DFT results

According to DFT (PBE), CsCl-type AuCs has a net magnetization of 0.0 μ_B/atom. According to r2SCAN meta-GGA, Mg2SnS4 (space group I-42m) has a density of 2.74 g/cm3. Measurements on Mg2SnS4 (orthorhombic, Pnma) find a density of 3.237 g/cm³ (single crystal, calculated from X-ray cell). According to r2SCANh, SnMgO3 (space group C2/m, No. 12) has a calculated smallest direct band-gap energy E_g,dir of 3.39 eV, a density of 5.23 g/cm3 and a formation energy with respect to competing phases of 80 meV/atom. At the r2SCAN meta-GGA level, BHS (space group R-3, No. 148) shows a calculated E_gap of 3.6 eV. At the r2SCAN meta-GGA level, BiB5O9 (space group P1) shows a formation energy of -2.3 eV atom⁻¹. At the HSE06 hybrid DFT level, PdK2ClF3 (space group Amm2, No. 38) shows a calculated E_gap of 3.3 eV. According to the learned potential PET-MAD, at its own relaxed structure and not DFT's, Be2CsAs2 (space group I4/mmm, No. 139) has an equilibrium volume predicted by a machine-learned interatomic potential of 21.90 Å³ per atom, a ML-potential energy of formation for structures optimised with the same potential of -0.373 eV atom⁻¹ and a machine-learned force field energy above the hull of competing phases at MLFF-optimised geometries of 60 meV/atom. According to r2SCAN+U, Ti2KF7 (space group C2, No. 5) has a maximum local magnetic moment of 0.69 μ_B, a magnetic polarization J of 0.00 T and a ferromagnetic stabilization energy relative to the lowest competing magnetic order of -22 meV per magnetic atom. According to r2SCAN meta-GGA, BiNi2Lu5 (space group I4/mcm, No. 140) has a net magnetization of 0.0 μ_B/atom. According to r2SCAN meta-GGA, VTiO4 (space group I-4m2, No. 119) has a maximum local magnetic moment of 0.82 μ_B, a magnetic polarization J of 0.17 T, a modulus of the electron spin polarization P(E_F) of 100 % and a ferromagnetic stabilization energy relative to the lowest competing magnetic order of 5 meV per magnetic atom. At the r2SCAN meta-GGA level, ZrMgLiF6 (space group P312, No. 149) shows a mean atomic volume of 11 Å³ per atom. According to r2SCAN meta-GGA, Mo3LiSe3 (space group Pcca, No. 54) has a formation energy of -0.7 eV atom⁻¹. At the r2SCAN meta-GGA level, Li2Pd3O7 (space group P3) shows a mean atomic volume of 12 Å³ per atom. At the r2SCAN meta-GGA level, Ga5Ir4Li10 (space group R-3m, No. 166) shows a density of 7.70 g/cm3, a formation energy with respect to competing phases of 4 meV/atom, a cohesive energy per atom of 3.50 eV atom⁻¹ and a DOS(E_F) of 0.35 per eV per atom. At the r2SCAN meta-GGA level, Fe4Sr4O11 (space group Pmm2, No. 25) shows a formation energy of -2.3 eV atom⁻¹. According to r2SCAN meta-GGA, ordered Zr0.5Ti1.5Sb (space group P-3m1, No. 164) has a density of 6.89 g/cm3, a formation energy with respect to competing phases of 123 meV/atom, a cohesive energy per atom of 4.65 eV atom⁻¹ and a DOS(E_F) of 0.86 per eV per atom. According to r2SCANh, TiSrLi2O4 (space group I4mm, No. 107) has a calculated E_gap of 3.4 eV. At the r2SCAN meta-GGA level, Be3Pd2Co (space group P4/mmm, No. 123) shows a mean atomic volume of 10 Å³ per atom. According to r2SCAN meta-GGA, YRbCs2F6 (space group P-1, No. 2) has a density of 3.69 g/cm3, a formation energy with respect to competing phases of 22 meV/atom and a cohesive energy per atom of 4.70 eV atom⁻¹. According to G0W0 from r2SCAN, BaMgS2O8 (space group P-3, No. 147) has a minimum direct G0W0 band gap (r2SCAN starting point) of 9.93 eV and a smallest vertical gap minus band gap by single-shot GW on r2SCAN orbitals of 0.26 eV. At the r2SCAN+U+rVV10 level, MnF2 (space group Fm-3m) shows a net magnetization of 0.0 μ_B/atom. At the r2SCAN+rVV10 level, Ni4Hf3Sb4 (space group Amm2, No. 38) shows a calculated E_gap of 0.3 eV. According to r2SCAN+U, NaV2F6 (space group P42nm) has a ferromagnetic stabilization energy relative to the lowest competing magnetic order of 11 meV per magnetic atom. According to r2SCAN meta-GGA, TlNaCs2F6 (space group Fm-3m, No. 225) has an average sound velocity v_m of 2.17 km/s, a highest acoustic velocity v_max over all propagation directions of 3.51 km/s, a slowest speed of sound in any crystal direction of 1.93 km/s, a Z_ac (polycrystalline) of 19.4 MRayl and a minimum lattice thermal conductivity at room temperature (Cahill model) of 0.57 W m-1 K-1. According to DFT (PBE), Cr (space group Im-3m, No. 229) has a mean atomic volume of 12 Å³ per atom. As measured, Cr (Im-3m) has a volume of 11.99 Å³/atom (diffraction). At the r2SCAN+D4 level, Te3SeO8 (space group P-1, No. 2) shows a density of 5.55 g/cm3 and a formation energy with respect to competing phases of -5 meV/atom. At the r2SCAN meta-GGA level, Ni7Hf2Si5 (space group I4/mmm, No. 139) shows a mismatch between the occupied parts of the Ni d band and the palladium d band of 0.22 eV. According to r2SCAN+U, RuNiOF6 (space group Cm, No. 8) (remark: the magnetic order is undecided) has a maximum local magnetic moment of 1.70 μ_B, a magnetic polarization J of 0.09 T and a ferromagnetic stabilization energy relative to the lowest competing magnetic order of -12 meV per magnetic atom. According to HSE06 hybrid DFT, AuBr (space group P4_2/ncm, No. 138) has a calculated smallest direct band-gap energy E_g,dir of 2.50 eV. At the DFT (PBE) level, TiTlCsO4 (space group I-4, No. 82) shows a net magnetization of 0.0 μ_B/atom. At the HSE06 hybrid DFT level, AlLiF4 (space group F-43m, No. 216) shows a mean atomic volume of 23 Å³ per atom. According to r2SCAN meta-GGA, WCrI2Cl4 (space group P-1, No. 2) has a magnetisation μ_0M computed with the r²SCAN functional of 0.00 T.